Calculated properties

Task: estimate the DFT (r2SCAN) result for WSiC2 [P63mc] (on the lattice of TiSiC2).
Answer: density of states N(E) averaged over approximately EF ± 0.2 eV 0.276 states/eV per atom

Measurements on NaNbO3 (Pbcm) find a volume of 11.92 Å³/atom (diffraction).
Task: estimate the DFT (PBEsol) result for NaNbO3 [R3m].
Answer: atomic volume 12 Å^3/atom

In the lab, ZnTe (sphalerite, F-43m) shows a band gap of 2.2 eV.
Q: What does HSE06@PBE give for ZnTe [P63mc]?
A: The calculated band-gap energy is 2.2 eV.

Q: What does DFT (r2SCAN) give for ordered ZnS0.75Se0.25 [Pm] (uniaxial strain ∥ [001]: +1.5%)?
A: The atomic volume is 20 Å^3/atom.

Measurements on PbCrO4 (P21/c) find a volume of 14.62 Å³/atom (diffraction).
Task: estimate the PBE+U result for crocoite (PbCrO4).
Answer: atomic volume 16 Å^3/atom

Q: What does PET-OMat-S (machine-learned potential) give for RuCoNiAl6 [Imm2]?
A: The atomic volume is 16 Å^3/atom.

Task: estimate the DFT (r2SCAN) result for ordered Hg0.5Cd0.5Se0.5Te0.5 [R3m].
Answer: density of states N(E) averaged over approximately EF ± 0.2 eV 0.435 states/eV per atom and mean magnitude of the group velocity on the Fermi surface 5.064 10⁵ m/s

Q: What does DFT (r2SCAN) give for AlB3N4 [P-4m2] (-3% biaxial strain in the (110) plane)?
A: The out-of-plane strain normal to (110) is 1.887 %.

Q: What does DFT (r2SCAN) give for CoNi3Ge2Si2 [Pm] (+1% biaxial strain in the (001) plane)?
A: The density of states N(E) averaged over approximately EF ± 0.2 eV is 0.268 states/eV per atom.

Task: estimate the PET-OMat-S (machine-learned potential) result for InGaNAs [P3m1] (uniaxial strain ∥ [1-100]: +3.6%).
Answer: atomic volume 20 Å^3/atom

Task: estimate the DFT (PBEsol) result for Ti3NbAl2C2 [P-6m2] (remark: doubtful: it includes the strain energy of another functional's geometry).
Answer: ΔEf -0.7 eV atom⁻¹

In the lab, unstrained GaN (P63mc) shows an electronic permittivity of 5.35. In the lab, unstrained GaN (wurtzite, P63mc) shows a refractive index of 2.4 (at 555 nm, 300 K).
Task: estimate the DFT (PBE) result for GaN (-2% (0001) biaxial strain).
Answer: frequency of the lowest Γ-point optical mode (negative values denote imaginary frequencies) 134.1 cm^-1, direction-averaged optical dielectric constant 5.876 and mean long-wavelength refractive index 2.424

Q: What does DFT (PBE) give for Mg2PI [P3m1]?
A: The electron band mass is 0.35 m0.

Experiment gives WO3 (P21/c) a smallest direct gap of 3.5 eV (direct optical gap, photoelectrochemical).
Task: estimate the HSE06@PBE result for tetragonal WO3 [P4/ncc].
Answer: calculated smallest valence-to-conduction band gap at the same k-point 2.384 eV

Task: estimate the DFT (LDA) result for AuCuGa2O4 [P-6m2] (external pressure of 9 GPa).
Answer: atomic volume 11 Å^3/atom

Q: What does DFT (LDA) give for Cs2FeGaS4 [C2]?
A: The largest single-site spin moment (m_max) is 3.299 μ_B.

Q: What does DFT (LDA) give for Mn5Co3N2 [Pmm2] (+2.4% [010]/[100] shear strain) (remark: doubtful)?
A: The average nearest-neighbor distance is 1.959 angstrom, the shortest N–neighbor distance in the first coordination shell is 1.810 angstrom and the first-shell N bond distance (max.) is 1.850 angstrom.

Q: What does DFT (PBEsol) give for CdZnNb2S7 [C2]?
A: The atomic volume is 23 Å^3/atom.

Q: What does DFT (PBEsol) give for HgAg3 [Pm-3m]?
A: The density of states N(E) averaged over approximately EF ± 0.2 eV is 0.252 states/eV per atom and the mean magnitude of the group velocity on the Fermi surface is 13.26 10⁵ m/s.

Task: estimate the PET-OMat-S (machine-learned potential) result for ordered InP0.5Sb0.5 [R-3m].
Answer: ΔEf 0.0 eV atom⁻¹

Q: What does DFT (PBEsol) give for C14 ZrCr2 [P63/mmc]?
A: The ΔEf is 0.0 eV atom⁻¹.

Q: What does DFT (PBEsol) give for AuGa3 [P63/mmc] (remark: doubtful)?
A: The density of states N(E) averaged over approximately EF ± 0.2 eV is 0.334 states/eV per atom.

Q: What does DFT (PBE) give for MgZn2O3 [Cm] (uniaxial strain ∥ [010]: -2%)?
A: The electron band mass is 0.22 m0.

Task: estimate the MACE-MPA-0+D3(BJ) (machine-learned potential) result for Mg4TiSiO8 [F-43m].
Answer: ΔEf -3.0 eV atom⁻¹

Measurements on ZrO2 (P42/nmc) find a volume of 11.16 Å³/atom (diffraction).
Q: What does AM05 give for tetragonal ZrO2?
A: The atomic volume is 11 Å^3/atom.

Q: What does DFT (PBE) give for ordered ScGa0.5Al0.5O3 [R3] (remark: doubtful: it includes the strain energy of another functional's geometry)?
A: The ΔEf is -2.9 eV atom⁻¹.

Task: estimate the PET-OMat-S (machine-learned potential) result for InN (+2.4% (0001) biaxial strain).
Answer: frequency of the lowest Γ-point optical mode (negative values denote imaginary frequencies) 90.19 cm^-1

Q: What does hybrid DFT (HSE06) give for TiGeO4 [Cmmm]?
A: The calculated smallest valence-to-conduction band gap at the same k-point is 2.703 eV.

Q: What does DFT (PBEsol) give for normal spinel MnGa2O4 (uniaxial strain ∥ [110]: -1.5%)?
A: The magnetization M is 0.0 μB/atom.

Q: What does DFT (PBEsol) give for TiMoN2 [C2/m]?
A: The calculated band-gap energy is 0.0 eV.

Q: What does DFT (PBE) give for L21 Ni2MnSn?
A: The frequency of the lowest Γ-point optical mode (negative values denote imaginary frequencies) is 130.9 cm^-1.

Q: What does HSE06@PBE give for ordered NaTa0.5Nb0.5O3 [P4/mmm] (uniaxial strain ∥ [110]: +3.6%)?
A: The calculated smallest valence-to-conduction band gap at the same k-point is 3.932 eV.